DFT results

ZnAl2P2I2 [Fmm2], C2 order with 100% unlike pairs / PET-MAD-S 1.6 (machine-learned potential) / volume: 28.2 Å³ per atom
In$_{3}$GaTe$_{4}$ [No. 97], biaxial ε$_{∥}$ = +3%, (110) plane / PBEsol / energy relative to the unstrained cell: 9.670 meV/atom / mean in-plane stress, positive in tension: 1.644 GPa
Pb$_{2}$CGe [No. 115] / PBE / density of states within about 0.2 eV of the Fermi level: 0.311 states/eV per atom / shear modulus (Hill average): 14.39 GPa / Young's modulus (Hill average): 39.26 GPa / elastic constant C11: 60.47 GPa / elastic constant C12: 50.74 GPa / elastic constant C13: 38.70 GPa
beta-CsSnI$_{3}$ / PBE / volume: 49.0 Å³ per atom [experimental value: CsSnI3 (Pnma): volume 43.59 Å³/atom (300 K, diffraction)]
beta-InSe [No. 194] / LDA / bulk modulus: 29 GPa [experimental value: InSe (3-layer polytype, R3m): bulk modulus 24 GPa (single crystal, single-crystal X-ray diffraction under pressure)]
wurtzite GaN [No. 186], biaxial ε$_{∥}$ = +1.5%, (0001) plane / PET-OMat-S (machine-learned potential) / volume: 12.0 Å³ per atom [experimental value: unstrained GaN (P63mc): volume 11.52 Å³/atom (diffraction)]
Zn2SnGeO6 [R3], -1% biaxial strain in the (0001) plane / PBE / volume: 10.9 Å³ per atom
NbRu$_{2}$Al [No. 225] / PBEsol / lattice constant a: 6.123 Å / density: 9.316 g/cm³ / mean distance to the nearest neighbour: 2.652 Å [experimental value: a = 6.15 Å (295 K, powder X-ray diffraction)]
Mg2AsI [R3m], +3% uniaxial strain along [11-20], other dimensions held / SCAN / energy relative to the unstrained cell: 5.155 meV/atom / uniaxial stress, positive in tension: 1.726 GPa
NiFe [R-3m] / PET-OMat-S (machine-learned potential) / energy of formation: 0.00 eV per atom
MnPS3 [C2/m], -3% biaxial strain in the (001) plane / rev-vdW-DF2 / net moment: 0.00 μB per atom
Li$_{2}$TaNbO$_{6}$ [No. 83], external pressure of 4 GPa / HSE06@PBE / calculated smallest direct gap: 4.202 eV
CoO [P42/mmc] / PBE / density of states within about 0.2 eV of the Fermi level: 1.079 states/eV per atom / mean Fermi velocity: 1.659 10⁵ m/s / spin polarisation near the Fermi level: -63.36 % / largest spin moment on one atom: 0.347 μB [experimental value: CoO (NaCl type, Fm-3m): ordered moment 3.8 μB (for Co, extrapolated to 0 K)]
BN [No. 187] / GW (G₀W₀@PBE) / calculated band gap: 5.95 eV [experimental value: optical gap 6.04 eV (deep-UV cryogenic micro-photoluminescence of the exciton)]
Co$_{2}$Ge [No. 62], [100] axis strained uniaxially by -2.25% / PBE / longest distance from Co to its first shell of neighbours: 2.755 Å / mean transverse strain: 0.576 %
Fe3PtPd2 [P4/mmm] / PBE / net moment: 1.64 μB per atom
face-centered cubic Ti, external pressure of 2 GPa / GFN1-xTB (tight binding) / enthalpy relative to the P6/mmm structure: -163.6 meV/atom
CoFe [No. 221] / PBEsol (remark: doubtful) / density of states within about 0.2 eV of the Fermi level: 0.753 states/eV per atom
V2S2SeTe, sheet / PBE (remark: doubtful) / work function: 4.87 eV
Ba$_{4}$FeNiO$_{8}$ [No. 7], biaxial ε$_{∥}$ = +1.5%, (001) plane / PBE / net moment: 0.42 μB per atom
Ni2RuGe [Fm-3m] / PET-OMat-S (machine-learned potential) / volume: 12.5 Å³ per atom
InYAl4N6 [P3m1] / LAK / mean electron mass: 0.32 electron masses
SnSi$_{4}$Ge$_{5}$ [No. 82], ε = +1.6% along [001], all other strain components zero / GFN1-xTB (tight binding) / hole mass (harmonic mean over directions): 0.159 m_e / energy relative to the unstrained cell: 2.116 meV/atom / uniaxial stress, positive in tension: 1.752 GPa
LiAu$_{6}$Cd [No. 123] / AM05 / volume: 16.9 Å³ per atom
Rb$_{2}$Sr$_{2}$Cl$_{3}$I$_{3}$ [No. 47] / PET-OMat-S (machine-learned potential) / energy of formation: -2.03 eV per atom
SnCd$_{3}$Se$_{2}$Te$_{2}$ [No. 6], in the unit cell of SnGe$_{3}$Se$_{2}$Te$_{2}$ / rVV10 (remark: without LO-TO splitting) / top optical phonon: 142 cm⁻¹
LiZnAuSn [No. 216] / r²SCAN+D3(BJ) (remark: doubtful) / mean Fermi velocity: 11.32 10⁵ m/s
WMoTe$_{4}$, 2D slab, uniaxial strain of +1.5% in the sheet plane, transverse to the shortest primitive vector, no Poisson relaxation / PBEsol / energy relative to the unstrained cell: 2.252 meV/atom / uniaxial stress, positive in tension: 1.341 N/m
HgZn3S2Se2 [Cm] / r2SCAN / mean electron mass: 0.12 electron masses
NbN [No. 225], external pressure of 2.5 GPa / optB88-vdW / mean Fermi velocity: 8.427 10⁵ m/s
MgHgZnTe$_{3}$ [No. 156], (0001) biaxial strain, ε$_{∥}$ = -4.5%, ε$_{⊥}$ = 0 / PBE / mean distance to the nearest neighbour: 2.689 Å / shortest distance from Mg to its first shell of neighbours: 2.717 Å / longest distance from Mg to its first shell of neighbours: 2.742 Å
ScIn$_{3}$N$_{4}$ [No. 221], biaxial ε$_{∥}$ = -1.5%, (001) plane / PBE / volume: 12.7 Å³ per atom